First-principles data

HSE06+D3 predicts that rhombohedral ClOY has a V/N of 18.6 Å³/atom. As measured, ClOY (P4/nmm) has a volume of 16.75 Å³/atom (diffraction).
r²SCAN+U+rVV10 predicts that Cl6LiTi2 [C2] has a V/N of 21.9 Å³/atom.
r²SCAN+U+rVV10 gives Ag2Cl8Mn3 [C2/m] a V/N of 22.6 Å³/atom.
LDA predicts that Ru3Th7 [P63mc] has a V/N of 25.3 Å³/atom.
r2SCAN gives As4NaRh6 [P-6m2] a V/N of 15.3 Å³/atom.
HSEsol gives BaF6Pb2 [P3] a V/N of 16.0 Å³/atom.
r2SCAN gives Ca2RuO4 [P21/c] a V/N of 12.6 Å³/atom. Experimentally, Ca2RuO4 (Pbca) has a volume of 12.69 Å³/atom (diffraction).
r2SCAN gives LuPdZn2 [Fm-3m] a V/N of 16.5 Å³/atom.
r²SCAN+U+rVV10 gives Cl4Fe2O [Cm] a V/N of 22.3 Å³/atom.
r2SCAN gives triclinic S2SbTl a V/N of 28.0 Å³/atom. Measurements on it find a volume of 26.66 Å³/atom (diffraction).
r²SCAN+rVV10 gives LiOH·3H2O [P1] a V/N of 6.8 Å³/atom.
PBE predicts that NiRh2 [Immm] has a V/N of 13.1 Å³/atom.
r²SCAN+U predicts that O7PVZr [R3m] has a V/N of 18.1 Å³/atom.
HSE06 predicts that CaY2HfO6 [Cm] has a V/N of 13.7 Å³/atom.
r²SCANh gives In2S4Zn [I-4] a V/N of 24.1 Å³/atom. When In2S4Zn (R3m) is measured, the volume is 22.90 Å³/atom (diffraction).
r2SCAN predicts that Hf2IrRe3 [P63/mmc] has a V/N of 16.9 Å³/atom.